Simulation summary

PET-OMAD-S+D3(BJ) (machine-learned potential) run on Sb2Te3, two-dimensional (2D) nanosheet, ε_biax = -0.5% in plane finished: energy relative to the unstrained structure = 0.251 meV/atom, mean normal membrane stress (tension positive) = -0.270 N/m
DFT (PBEsol) run on Hf2Ti3SiCN3 [Imm2, #44], under 4.5 GPa pressure finished: mean density of states in a window of roughly ±0.2 eV centred on E_F = 0.398 states/eV per atom
DFT (PBEsol) run on YInFe2O6 [R32] finished: V/N = 10.4 Å³ per atom
DFT (r2SCAN) run on Sr2NbWO6 [P4/m, #83], under 8 GPa pressure finished: mean density of states in a window of roughly ±0.2 eV centred on E_F = 0.234 states/eV per atom
DFT (PBE) run on SnSiO4 [C2], -1% biaxial strain in the (001) plane finished: energy relative to the unstrained structure = 0.870 meV/atom, mean biaxial stress (tension positive) = -0.484 GPa
LDA (VWN) run on Cd2HgF6 [P-3m1] finished: computed VBM–CBM gap = 1.68 eV
PBE+D3(BJ) run on TaSSe [P63mc, #186], at the lattice parameters of ReSSe finished: average nearest-neighbour interatomic distance = 2.470 Å, ⟨d_NN⟩ (Ta site, 6-fold coordination) = 2.494 Å
PET-OMAD-S+D3(BJ) (machine-learned potential) run on B3AlP4 [P-4m2, #115] finished: incompressibility = 138 GPa
LAK run on hcp Au [P63/mmc, #194] finished: V/N = 19.3 Å³ per atom [experiment: volume = 17.77 Å³/atom (diffraction)]
PBE+U run on BaV4O8 [C2/m, #12] finished: net magnetic moment μ = 0.15 μB/atom
DFT (PBE) run on GaAl2As3 [I-4m2, #119] finished: computed VBM–CBM gap = 1.10 eV
DFT (PBEsol) run on InGaO3 [Cm, #8], uniaxial [010] strain of -3% finished: V/N = 11.8 Å³ per atom [experiment: unstrained InGaO3 (P63/mmc): volume = 11.42 Å³/atom (diffraction)]
MACE-MPA-0 (machine-learned potential) run on Cu12Sn2SiGe [Fmm2, #42], under biaxial strain of -3% in the (010) plane, other dimensions fixed finished: energy relative to the unstrained structure = 22.51 meV/atom, mean biaxial stress (tension positive) = -9.734 GPa
DFT (r2SCAN) run on TaSe2, two-dimensional (2D) nanosheet, ε_biax = -1% in plane finished: workfunction = 5.51 eV
HSEsol run on Ga3AlP4 [R3m, #160] finished: computed VBM–CBM gap = 2.14 eV
DFT (PBEsol) run on SrGa2As2 [P21/c, #14], -1% isotropic strain within the (001) plane finished: hole effective mass m_h* harmonically averaged over directions = 0.536 mₑ, energy relative to the unstrained structure = 0.937 meV/atom, mean biaxial stress (tension positive) = -0.540 GPa
DFT (PBE) run on Ba2ZrTiO6 [Fm-3m, #225] finished: computed VBM–CBM gap = 2.42 eV [experiment: Ba2ZrTiO6 (alloy, Pm-3m): band gap = 3.3 eV (diffuse reflectance)]
DFT (LDA) run on Re2Mo2SSe7 [P3m1] finished: ΔH_f = -0.42 eV atom⁻¹
PBE+U run on Mg2VAs2O9 [I4cm, #108] finished: net magnetic moment μ = 0.07 μB/atom
DFT (PBEsol) run on stannite Cu2ZnSnSe4 finished: minimum optical phonon frequency ω_min at the Γ point (imaginary modes negative) = 54.79 cm⁻¹
DFT (PBEsol) run on 4H-SiC finished: electron band mass = 0.35 mₑ [experiment: electron mass = 0.36 m_e (4H, conductivity)]
PET-OMAD-S (machine-learned potential) run on ScBN2 [P4/mmm, #123] finished: C44 = 147.8 GPa
PET-OMAD-S (machine-learned potential) run on In2AlGaO6 [Cm, #8], +1.6% isotropic strain within the (001) plane finished: energy relative to the unstrained structure = 2.338 meV/atom, mean biaxial stress (tension positive) = 2.009 GPa
DFT (PBEsol) run on GaAl2N3 [P3m1, #156] (remark: doubtful) finished: electron band mass = 0.25 mₑ